DFT results

We ran r2SCAN meta-GGA on Co4Zn (space group P41212) and found that its site magnetic moment (max.) is 1.91 Bohr magnetons, its spontaneous magnetization is 1.41 T, its abs(P(EF)) is 52 % and its energy of the lowest non-ferromagnetic order relative to the ferromagnetic state is 183 meV per magnetic atom.

We ran r2SCAN meta-GGA on AuPt (space group P4/mmm) and found that its site magnetic moment (max.) is 0.40 Bohr magnetons, its spontaneous magnetization is 0.00 T, its abs(P(EF)) is 0.0 % and its energy of the lowest non-ferromagnetic order relative to the ferromagnetic state is -0.3 meV per magnetic atom.

When F4NiRb2 (space group I4/mmm) is calculated with r²SCAN+U, the site magnetic moment (max.) is 1.74 Bohr magnetons, the spontaneous magnetization is 0.00 T and the energy of the lowest non-ferromagnetic order relative to the ferromagnetic state is -44 meV per magnetic atom.

Experimentally, GaNi3 (Pm-3m) has a saturation moment per atom of 0.029 μB (doped with 0.1 at.% Fe; printed per Fe atom, magnetization). We ran r²SCAN+rVV10 on GaNi3 (space group P63/mmc) and found that its site magnetic moment (max.) is 0.32 Bohr magnetons, its spontaneous magnetization is 0.22 T, its abs(P(EF)) is 67 % and its energy of the lowest non-ferromagnetic order relative to the ferromagnetic state is 13 meV per magnetic atom.

We ran r2SCAN meta-GGA on F6NbRa (space group R-3m) (remark: the magnetic order is undecided) and found that its site magnetic moment (max.) is 0.48 Bohr magnetons, its spontaneous magnetization is 0.09 T and its energy of the lowest non-ferromagnetic order relative to the ferromagnetic state is 0.0 meV per magnetic atom.

We ran r2SCAN meta-GGA on Ir2ReO6 (space group P42/mnm) (remark: the magnetic order is undecided) and found that its site magnetic moment (max.) is 0.65 Bohr magnetons and its abs(P(EF)) is 47 %.

When Ba2HfO6Re (space group P4/mmm) is calculated with r2SCAN meta-GGA, the site magnetic moment (max.) is 1.21 Bohr magnetons, the spontaneous magnetization is 0.00 T and the energy of the lowest non-ferromagnetic order relative to the ferromagnetic state is -421 meV per magnetic atom.

When Ag4GdMg2 (space group I4/mmm) is calculated with r2SCAN meta-GGA (remark: the magnetic order is undecided), the site magnetic moment (max.) is 7.17 Bohr magnetons, the spontaneous magnetization is 0.64 T, the abs(P(EF)) is 11 % and the energy of the lowest non-ferromagnetic order relative to the ferromagnetic state is 1 meV per magnetic atom.

We ran r²SCAN+U on Cr3NaO8 (space group C2/m) and found that its site magnetic moment (max.) is 2.32 Bohr magnetons, its spontaneous magnetization is 0.00 T and its energy of the lowest non-ferromagnetic order relative to the ferromagnetic state is -5 meV per magnetic atom.

We ran r2SCAN meta-GGA on Na3Fe4O8 (space group P-4) and found that its site magnetic moment (max.) is 3.51 Bohr magnetons, its spontaneous magnetization is 0.06 T and its energy of the lowest non-ferromagnetic order relative to the ferromagnetic state is -360 meV per magnetic atom.

We ran r2SCAN meta-GGA on IrMn (space group I41/amd) and found that its site magnetic moment (max.) is 3.51 Bohr magnetons, its spontaneous magnetization is 0.00 T, its abs(P(EF)) is 0.0 % and its energy of the lowest non-ferromagnetic order relative to the ferromagnetic state is -420 meV per magnetic atom.

When CsI3V (P63/mmc) is measured, the ordered moment is 1.6 μB (CsNiCl3 type, for V, extrapolated to 0 K). We ran r²SCAN+rVV10 on CsI3V (space group P63/mmc) and found that its site magnetic moment (max.) is 2.61 Bohr magnetons, its spontaneous magnetization is 0.00 T and its energy of the lowest non-ferromagnetic order relative to the ferromagnetic state is -84 meV per magnetic atom.

When KNi3PbS2 (space group R-3m) is calculated with r²SCAN+rVV10 (remark: the magnetic order is undecided), the site magnetic moment (max.) is 0.40 Bohr magnetons, the spontaneous magnetization is 0.08 T, the abs(P(EF)) is 94 % and the energy of the lowest non-ferromagnetic order relative to the ferromagnetic state is 0.0 meV per magnetic atom.

When Lu3UN4 (space group I4/mmm) is calculated with r2SCAN meta-GGA, the site magnetic moment (max.) is 1.29 Bohr magnetons, the spontaneous magnetization is 0.00 T, the abs(P(EF)) is 0.0 % and the energy of the lowest non-ferromagnetic order relative to the ferromagnetic state is -49 meV per magnetic atom.

In experiments on FeMnP (Pnma), the ordered moment is 2.6 μB (for Mn). We ran DFT (PBE) on hexagonal FeMnP (space group P-62m) and found that its site magnetic moment (max.) is 2.76 Bohr magnetons, its spontaneous magnetization is 1.40 T, its abs(P(EF)) is 78 % and its energy of the lowest non-ferromagnetic order relative to the ferromagnetic state is 10 meV per magnetic atom.

When CaO6 (space group Pmm2) is calculated with r2SCAN meta-GGA, the site magnetic moment (max.) is 0.33 Bohr magnetons, the spontaneous magnetization is 0.00 T and the energy of the lowest non-ferromagnetic order relative to the ferromagnetic state is -2 meV per magnetic atom.

We ran DFT (PBE) on Sc4GaAl (space group P-6m2) and found that its site magnetic moment (max.) is 0.11 Bohr magnetons, its spontaneous magnetization is 0.05 T, its abs(P(EF)) is 20 % and its energy of the lowest non-ferromagnetic order relative to the ferromagnetic state is 1 meV per magnetic atom.

When Co9Se8 (space group P1) is calculated with r2SCAN meta-GGA, the site magnetic moment (max.) is 2.16 Bohr magnetons, the spontaneous magnetization is 0.04 T, the abs(P(EF)) is 8 % and the energy of the lowest non-ferromagnetic order relative to the ferromagnetic state is -89.3 meV per magnetic atom.

When RbNiCrF6 (space group Imma) is calculated with r²SCAN+U (remark: the magnetic order is undecided), the site magnetic moment (max.) is 2.39 Bohr magnetons, the spontaneous magnetization is 0.09 T and the energy of the lowest non-ferromagnetic order relative to the ferromagnetic state is -6 meV per magnetic atom.

When FMn2O3 (space group Amm2) is calculated with r²SCAN+U, the site magnetic moment (max.) is 3.23 Bohr magnetons, the spontaneous magnetization is 0.00 T and the energy of the lowest non-ferromagnetic order relative to the ferromagnetic state is -30 meV per magnetic atom.

When EuO4Sr3 (space group Pm-3m) is calculated with r2SCAN meta-GGA, the site magnetic moment (max.) is 6.69 Bohr magnetons, the spontaneous magnetization is 0.60 T, the abs(P(EF)) is 98 % and the energy of the lowest non-ferromagnetic order relative to the ferromagnetic state is 9 meV per magnetic atom.

We ran r²SCAN+U on K2NiPdF6 (space group P4/mmm) and found that its site magnetic moment (max.) is 1.71 Bohr magnetons, its spontaneous magnetization is 0.00 T and its energy of the lowest non-ferromagnetic order relative to the ferromagnetic state is -235 meV per magnetic atom.

We ran r2SCAN meta-GGA on As3CsFe4P (space group Amm2) and found that its site magnetic moment (max.) is 2.75 Bohr magnetons, its spontaneous magnetization is 0.00 T, its abs(P(EF)) is 0.0 % and its energy of the lowest non-ferromagnetic order relative to the ferromagnetic state is -214 meV per magnetic atom.

We ran r²SCAN+rVV10 on CuNbS6Zr2 (space group P312) and found that its site magnetic moment (max.) is 0.44 Bohr magnetons, its spontaneous magnetization is 0.00 T, its abs(P(EF)) is 0.0 % and its energy of the lowest non-ferromagnetic order relative to the ferromagnetic state is -9 meV per magnetic atom.

When LuMn2 (space group Cmcm) is calculated with r2SCAN meta-GGA, the site magnetic moment (max.) is 3.75 Bohr magnetons, the spontaneous magnetization is 0.00 T, the abs(P(EF)) is 0.0 % and the energy of the lowest non-ferromagnetic order relative to the ferromagnetic state is -255 meV per magnetic atom.

When Fe5Li4O24P6 (space group P-1) is calculated with r2SCAN meta-GGA, the site magnetic moment (max.) is 3.91 Bohr magnetons, the spontaneous magnetization is 0.11 T and the energy of the lowest non-ferromagnetic order relative to the ferromagnetic state is -18 meV per magnetic atom.

We ran r²SCAN+U on Ba11Co4O20 (space group P422) (remark: the magnetic order is undecided) and found that its site magnetic moment (max.) is 2.95 Bohr magnetons, its spontaneous magnetization is 0.04 T, its abs(P(EF)) is 100 % and its energy of the lowest non-ferromagnetic order relative to the ferromagnetic state is -1 meV per magnetic atom.

We ran r2SCAN meta-GGA on Ba2TcO3(OH)2 (space group P2/m) and found that its site magnetic moment (max.) is 1.53 Bohr magnetons, its spontaneous magnetization is 0.00 T and its energy of the lowest non-ferromagnetic order relative to the ferromagnetic state is -189 meV per magnetic atom.

We ran r2SCAN meta-GGA on Mn8Co5Pd3 (space group Pm-3m) (remark: the magnetic order is undecided) and found that its site magnetic moment (max.) is 3.53 Bohr magnetons, its spontaneous magnetization is 2.03 T, its abs(P(EF)) is 36 % and its energy of the lowest non-ferromagnetic order relative to the ferromagnetic state is 1 meV per magnetic atom.

We ran r2SCAN meta-GGA on BaGd2O4 (space group Fd-3m) and found that its site magnetic moment (max.) is 6.86 Bohr magnetons, its spontaneous magnetization is 0.00 T and its energy of the lowest non-ferromagnetic order relative to the ferromagnetic state is -4 meV per magnetic atom.

We ran r²SCAN+U on CrF3In (space group P4/mmm) and found that its site magnetic moment (max.) is 3.12 Bohr magnetons, its spontaneous magnetization is 0.00 T and its energy of the lowest non-ferromagnetic order relative to the ferromagnetic state is -24 meV per magnetic atom.

We ran r2SCAN meta-GGA on Ge2Ir2Np (space group P4/nmm) and found that its site magnetic moment (max.) is 3.70 Bohr magnetons, its spontaneous magnetization is 0.00 T, its abs(P(EF)) is 0.0 % and its energy of the lowest non-ferromagnetic order relative to the ferromagnetic state is -7 meV per magnetic atom.